Simulation summary

Within GGA-PBEsol, the CoNiAs<sub>2</sub>(001) surface (Pnnm, No. 58) (t<sub>film</sub> = 9.1 Å) is found to have a density of states within about 0.4 eV of the Fermi energy of 0.688 states/eV per atom.
the FeCoNi(11-20) surface (P3m1, No. 156) (t<sub>film</sub> = 6.3 Å) was studied in GGA-PBE, where its surface formation energy equals 2.27 J/m².
Within PET-OMat-S+D3(BJ) (machine-learned potential), NdOI (P4/nmm, No. 129) is found to have a volume per atom of 25.0 Å³/atom.
An Al<sub>Ge</sub> center (site 1 of 3) in Ge<sub>3</sub>Si<sub>7</sub> (Cm, No. 8) (1 out of 9) was studied in DFT-LDA (remark: doubtful: the k-points may have missed a band edge, or a crossing of bands), where its calculated largest E<sub>g</sub> near the Fermi energy equals 0.465 eV and its calculated energy gap between occupied and unoccupied states equals 0.000 eV. Measurements on Si0.7Ge0.3 (alloy, amorphous) find an optical gap of 1.5 eV (film, hydrogenated (a-SiGe:H), Tauc plot).
Within GGA-PBEsol, the (100) surface of SiGeO4 (P21) (4.4 Å film) (remark: doubtful) is found to have an average distance from each atom to its closest neighbor of 1.664 angstrom.
Mo<sub>3</sub>SiC<sub>4</sub> (P-43m, No. 215) was studied in GGA-PBEsol (remark: doubtful: it includes the strain energy of another functional's geometry), where its formation energy from the elements equals 0.47 eV atom⁻¹.
Within GGA-PBEsol, the HfZrCN(11-20) surface (P3m1, No. 156) (t<sub>film</sub> = 8.0 Å) is found to have an average distance from each atom to its closest neighbor of 2.167 angstrom, a film thickness measured between the outermost atomic centers of 6.339 angstrom and a minimum interatomic distance of 2.077 angstrom.
A Va<sub>K</sub><sup>0</sup> center in KBe<sub>2</sub>BO<sub>3</sub>F<sub>2</sub> (R32, No. 155) (supercell of 36 atoms) was studied in GGA-PBE, where its calculated largest E<sub>g</sub> near the Fermi energy equals 6.399 eV and its calculated energy gap between occupied and unoccupied states equals 0.000 eV. Experiment gives undoped KBe2BO3F2 (R32) an optical gap of 8.43 eV (UV absorption edge).
the FeB-type titanium monosilicide(001) surface (Pnma, No. 62) (t<sub>film</sub> = 4.9 Å) was studied in GGA-PBEsol (remark: doubtful: it includes the strain energy of another functional's geometry), where its surface formation energy equals 2.65 J/m².
Within GGA-PBEsol, the Li<sub>2</sub>PdO<sub>2</sub>(010) surface (Immm, No. 71) (t<sub>film</sub> = 3.8 Å) is found to have an electron affinity of 2.65 eV.
Within HSE06@PBE, GeSe<sub>2</sub> (germanium diselenide) (I-42d, No. 122) is found to have a calculated largest E<sub>g</sub> near the Fermi energy of 2.449 eV and a calculated energy gap between occupied and unoccupied states of 2.449 eV. Experimentally, GeSe2 (amorphous, glass) has an optical gap of 2.24 eV (approximate).
the GaAl<sub>2</sub>P<sub>3</sub>(11-20) surface (P3m1, No. 156) (t<sub>film</sub> = 3.9 Å) was studied in revPBE, where its ionization potential (IP) equals 5.70 eV.
Within PBE+D3, the (001) surface of Ruddlesden-Popper Ba2PbO4 (I4/mmm) (6.6 Å film) is found to have an electron affinity of 2.14 eV.
Within GGA-PBE, α-titanium (P6<sub>3</sub>/mmc, No. 194) is found to have a length of lattice vector a of 2.937 angstrom and a c lattice constant of 4.659 angstrom. Experimentally, Ti (P63/mmc) has a = 2.95 Å (α, 298 K).
Within RPBE, the Ti<sub>2</sub>MnCo(110) surface (P4/mmm, No. 123) (t<sub>film</sub> = 8.4 Å) is found to have a work function Φ of 3.72 eV.
Within PET-OMat-S+D3(BJ) (machine-learned potential), Bi<sub>4</sub>SeS<sub>4</sub>Te (Cm, No. 8) is found to have a K<sub>0</sub> of 30 GPa.
Within GGA-PBEsol, a neutral Al-on-Zr antisite (14-fold site) in B82-Zr2Al (P63/mmc) (36-atom cell, Zr-rich) is found to have an E<sub>form</sub> of 0.75 eV.
A (110) slab of MoB<sub>4</sub> (molybdenum tetraboride) (Immm, No. 71) (t<sub>film</sub> = 7.6 Å) was studied in revPBE (remark: doubtful: it includes the strain energy of another functional's geometry), where its surface formation energy equals 1.87 J/m².
LaYTaNbO<sub>8</sub> (C2, No. 5) was studied in r²SCAN (remark: doubtful: it includes the strain energy of another functional's geometry), where its formation energy from the elements equals -3.51 eV atom⁻¹.
Within PET-MAD-S 1.6 (machine-learned potential), AlInN<sub>2</sub> (P4/mmm, No. 123) (remark: doubtful: the cell and its end members may not have kept one structure) is found to have an excess enthalpy over a mechanical mixture of Fm-3m AlN and Fm-3m InN of 291.1 meV/atom.
Within PBE+D3(BJ), a Va<sub>Se</sub><sup>0</sup> center (site 2 of 2) in Cd<sub>5</sub>S<sub>3</sub>Se<sub>2</sub> (Cm, No. 8) (supercell of 30 atoms) is found to have a calculated largest E<sub>g</sub> near the Fermi energy of 0.912 eV and a calculated energy gap between occupied and unoccupied states of 0.912 eV.
A (010) slab of Ta<sub>2</sub>O<sub>5</sub> (tantala) (Pmmn, No. 59) (t<sub>film</sub> = 13.0 Å) was studied in r²SCAN, where its ionization potential (IP) equals 5.86 eV.
ScInN<sub>2</sub> (P3m1, No. 156) was studied in PET-MAD-S 1.6 (machine-learned potential) (remark: without LO-TO splitting), where its highest optical phonon frequency at Γ equals 557 1/cm.
GaAl<sub>3</sub>B<sub>2</sub>N<sub>6</sub> (Cm, No. 8) was studied in PET-OMAD-S (machine-learned potential), where its formation energy from the elements equals -0.95 eV atom⁻¹.
Within r2SCAN+rVV10, a freestanding sheet of CuSe (copper(II) selenide) (Pmmn, No. 59) (3-layer) is found to have a density of states within about 0.2 eV of the Fermi energy of 0.411 states/eV per atom.
Within GGA-PBE, a La<sub>Sm</sub> center in rock salt SmO (25% La-doped) is found to have a total spin magnetic moment of the cell of 17.72 Bohr magnetons and a largest single-site spin moment (m<sub>max</sub>) of 5.606 Bohr magnetons.
Within HSE03, a freestanding sheet of InTe (indium monotelluride) is found to have an electron affinity of 3.95 eV.
the hcp gadolinium(0001) surface (P6<sub>3</sub>/mmc, No. 194) (t<sub>film</sub> = 8.7 Å) was studied in revPBE (remark: doubtful), where its density of states within about 0.2 eV of the Fermi energy equals 1.344 states/eV per atom and its spin polarization ratio near the Fermi energy equals 52.50 %.
A Va<sub>Al</sub><sup>0</sup> center (site 1 of 2) in ScAl<sub>2</sub>InO<sub>6</sub> (R3, No. 146) (40-atom host supercell, chemical potentials taken from the elemental phases) was studied in MS2 (remark: doubtful: it includes the strain energy of another functional's geometry), where its E<sub>form</sub> equals 12.15 eV.
Within GGA-PBE, KAg3Se2 (C2/m) is found to have a volume per atom of 24.9 Å³/atom. In the lab, KAg3Se2 (C2/m) shows a volume of 23.98 Å³/atom (diffraction).
Mg<sub>2</sub>HgZn<sub>2</sub>Te<sub>5</sub> (R3m, No. 160) was studied in GGA-PBE, where its volume per atom equals 32.9 Å³/atom.
the TiNbRuAl<sub>2</sub>(110) surface (I4mm, No. 107) (t<sub>film</sub> = 6.5 Å) was studied in r²SCAN, where its density of states within about 0.2 eV of the Fermi energy equals 0.538 states/eV per atom.